Calculated properties

LDA gives InAlN2 [P3m1] (+1% biaxial strain in the (10-10) plane) an average volume per atom of 12.8 Å³ per atom.

PBE predicts that monoclinic NiWO₄ (FM) has a maximum local spin moment of 1.544 Bohr magnetons. Experiment gives NiWO4 (P2/c) an ordered moment of 2.25 μB (single crystal, for Ni, single-crystal neutron diffraction).

PBE gives TiBiO₃ [Pm3̄m] a C12 of 128.1 GPa, a C44 of 31.11 GPa, a Hill-averaged Poisson ratio of 0.385, a polycrystalline longitudinal elastic wave velocity v_l of 5.382 km s⁻¹, a polycrystalline transverse sound velocity of 2.328 km s⁻¹ and an elastic Debye temperature θ_D of 337.3 K.

PBE+D3(BJ) gives MgZn3O4 [P3m1] (-3.6% biaxial strain in the (0001) plane, other dimensions held) a directionally averaged hole effective mass (harmonic mean) of 0.740 m_0.

PBE gives SnO₂ [P3₁21] (under biaxial strain of +1% in the (101̄0) plane) a unit-cell edge length c of 6.448 Å, a crystallographic density D_x of 4.478 g/cm³, an avg. NN distance r_NN of 1.969 Å, a shortest O nearest-neighbour distance of 1.968 Å, a maximum first-shell bond length around oxygen of 1.977 Å and a lattice strain perpendicular to the (101̄0) planes of -1.007 %. Experiment gives unstrained SnO2 (cassiterite, P42/mnm) a density of 7 g/cm³ (synthetic).

PBE predicts that Mn₂FePd [P4/mmm] (in the unit cell of Mn₂FeNi) has a total magnetic moment per atom of 1.80 μ_B/atom.

PBE predicts that cubic BaZrO₃ has an E_f of -3.32 eV/atom. As measured, it has a formation enthalpy of -1780 kJ/mol (298 K, Barin's thermochemical tables).

PBEsol predicts that Ti₄Rh₅Ni [P4/mmm] has a crystallographic density D_x of 9.083 g/cm³, an avg. NN distance r_NN of 2.596 Å, a unit-cell edge length a of 3.124 Å, a unit-cell edge length c of 14.33 Å and a mean bond length between the Rh site and its 14 nearest neighbours of 2.808 Å.

r²SCAN+D3(BJ) predicts that ordered MoS₁.₇₅Se₀.₂₅ [Cm] has a unit-cell edge length a of 25.46 Å, a cell length b of 3.185 Å, a unit-cell edge length c of 5.514 Å, a crystallographic density D_x of 5.228 g/cm³, an avg. NN distance r_NN of 2.409 Å and a β angle of the conventional unit cell of 102.5 °.

PBE gives Na₂MnZnAs₂ [P4̄m2] (in the unit cell of Na₂MnZnSb₂) a maximum local spin moment of 3.924 Bohr magnetons.

HSE06+D3(BJ) predicts that Bi₂TeI [R3̄m] (under biaxial strain of -3.6% in the (0001) plane) has a calculated E_gap of 0.29 eV.

vdW-DF-C09 gives Ga₃AlN₃P [P3m1] an electronic density of states near the Fermi level (within about 0.2 eV) of 0.054 states/eV per atom.